DFT results

Ca3AlTi2Si3O14F in P-1 was studied in r2SCAN, where its electron occupation of the 2p subshell per oxygen atom equals 5.1, its barycentre of the filled part of the O 2p band referenced to the valence band edge Ev equals -2.23 eV, its electron occupation of the 2p subshell per fluorine atom equals 5.7 and its barycentre of the filled part of the F 2p band referenced to the valence band edge Ev equals -5.18 eV.

Within r²SCAN+rVV10, C15H11Cl2NO4 in P-1 is found to have an E_form of -0.17 eV atom⁻¹.

Rb2CaHfTe4 in P2/m was studied in r²SCAN+rVV10, where its me* (DOS) equals 1.3 m₀, its effective density of states for electrons at room temperature equals 3.9e+19 cm⁻³, its E_CB2 − E_CB1 equals 0.99 eV, its hole effective mass equals 0.41 m₀, its density of states effective mass of holes equals 0.60 m₀ and its valence band effective density of states Nv at room temperature equals 1.2e+19 cm⁻³.

Within r²SCAN+rVV10 shifted to the HSE06 gap, C9H21AuBr5P in Cc is found to have a calculated absorption threshold measured from the band-gap energy of 0.02 eV, a lowest photon energy with direct absorption coefficient α_dir ≥ 10 μm⁻¹ of 3.29 eV, a direct optical absorption coefficient α at λ = 589 nm of 0.00 per μm and an ideal solar cell efficiency for a 0.5 μm thick absorber with direct absorption only of 7.7 %.

Ba4Ag3Zn in Pmm2 was studied in r2SCAN, where its Drude plasma energy ħΩ_p equals 3.07 eV, its RMS Fermi velocity equals 4.10 ×10⁵ m/s, its ρ0λ product equals 23.0 ×10⁻¹⁶ Ω m², its min. plasma freq. equals 2.20 eV, its ωp,max equals 3.78 eV and its product of resistivity and electron mean free path along the most favourable axis equals 16.1 ×10⁻¹⁶ Ω m².

La6Sb2TeSe3 in C2/m was studied in r²SCAN+rVV10, where its DOS-weighted average of E − EF over occupied Se 4p states equals -4.41 eV.

Within r²SCAN+rVV10, C7H7NS5 in P21/c is found to have an electron occupation of the 2p subshell per carbon atom of 2.7, a barycentre of the filled part of the C 2p band referenced to the valence band edge Ev of -5.71 eV, an electron occupation of the 1s subshell per hydrogen atom of 0.6, a barycentre of the filled part of the H 1s band referenced to the valence band edge Ev of -5.89 eV, an electron occupation of the 2p subshell per nitrogen atom of 3.5 and a barycentre of the filled part of the N 2p band referenced to the valence band edge Ev of -3.83 eV.

Sc6InGa5 in Immm was studied in r2SCAN, where its mean atomic volume equals 19.2 Å3/atom.

Mg2CoNpO6 in R3 was studied in HSE06, where its calculated minimum direct band gap equals 3.29 eV.

Within r²SCAN+rVV10, ordered Ba1.5Sr0.5Au in C2/m is found to have an elastic constant C44 of 5.0 GPa, an elastic constant C55 of 6.4 GPa, an elastic constant C66 of 7.6 GPa, an elastic constant C15 of 2.1 GPa, an elastic constant C25 of 1.3 GPa and an elastic constant C35 of 2.3 GPa.

LaAgSe2 in Cc was studied in r²SCAN+rVV10 shifted to the HSE06 gap, where its calculated absorption threshold measured from the band-gap energy equals 0.71 eV, its lowest photon energy with direct absorption coefficient α_dir ≥ 10 μm⁻¹ equals 3.12 eV, its direct optical absorption coefficient α at λ = 589 nm equals 0.00 per μm and its ideal solar cell efficiency for a 0.5 μm thick absorber with direct absorption only equals 5.7 %.

Within r2SCAN, Ti3Ta2Mo3 in Immm is found to have a calculated E_gap with SO coupling of 0.00 eV.

Y5AsS4 in Immm was studied in r2SCAN, where its electron occupation of the 4d subshell per yttrium atom equals 2.1, its electron occupation of the 4s subshell per arsenic atom equals 1.5, its DOS-weighted average of E − EF over occupied As 4s states equals -11.63 eV, its electron occupation of the 4p subshell per arsenic atom equals 3.9, its DOS-weighted average of E − EF over occupied As 4p states equals -3.45 eV and its electron occupation of the 3p subshell per sulfur atom equals 4.7.

C26H31N3O6 in P1 was studied in r²SCAN+rVV10, where its mean atomic volume equals 9.0 Å3/atom.

LiIrIn2 in Fm-3m was studied in r2SCAN, where its 5d-projected local density of states at the Fermi level per eV per iridium atom equals 0.52, its 5s-projected local density of states at the Fermi level per eV per indium atom equals 0.036 and its 5p-projected local density of states at the Fermi level per eV per indium atom equals 0.34.

Within r2SCAN, ordered Ba0.5Sr1.5NH in Cm is found to have an E_form of -0.73 eV atom⁻¹.

Within r²SCAN+rVV10, AgTlAt2 in I4/mcm is found to have a mean net atomic charge of Ag from Bader analysis of 0.25 e, a mean net atomic charge of Tl from Bader analysis of 0.54 e and a mean net atomic charge of At from Bader analysis of -0.39 e.

Within r2SCAN, PdAu3 in I4/mmm is found to have an E_form of -0.09 eV atom⁻¹. Experimentally, PdAu3 (alloy, Fm-3m) has a formation enthalpy of -32 kJ/mol (298 K, direct reaction calorimetry).

Within r²SCAN shifted to the HSE06 gap, AgSeH in Ama2 is found to have a static refractive index n(0) of 2.41, a high-frequency dielectric constant ε∞ of 5.82, a refractive index n (λ = 589 nm) of 2.59, a birefringence in the long-wavelength limit of 0.070, a birefringence at 589 nm of 0.298 and a lowest photon energy with direct absorption coefficient α_dir ≥ 1 μm⁻¹ of 1.33 eV.

PbSeBr6 in R-3 was studied in r²SCAN+rVV10, where its average electron effective mass equals 0.69 m₀.

L21 ErAu2In was studied in r2SCAN, where its density of states at the Fermi level with spin-orbit coupling equals 0.37 per eV per atom.

ordered Rb1.5Na0.5BeF4 in P-3m1 was studied in r2SCAN, where its absolute value of the nuclear quadrupole coupling constant of beryllium equals 0.255 MHz and its Be NQR frequency ν_NQR (highest line) equals 0.128 MHz.

TiFeIr4Zn2 in P4/mmm was studied in r2SCAN, where its mean net atomic charge of Ti from Bader analysis equals 1.63 e, its mean net atomic charge of Fe from Bader analysis equals 0.87 e, its mean net atomic charge of Ir from Bader analysis equals -0.90 e and its mean net atomic charge of Zn from Bader analysis equals 0.55 e.

LaMnPt2 in R-3m was studied in r2SCAN, where its bulk modulus B0 equals 104 GPa.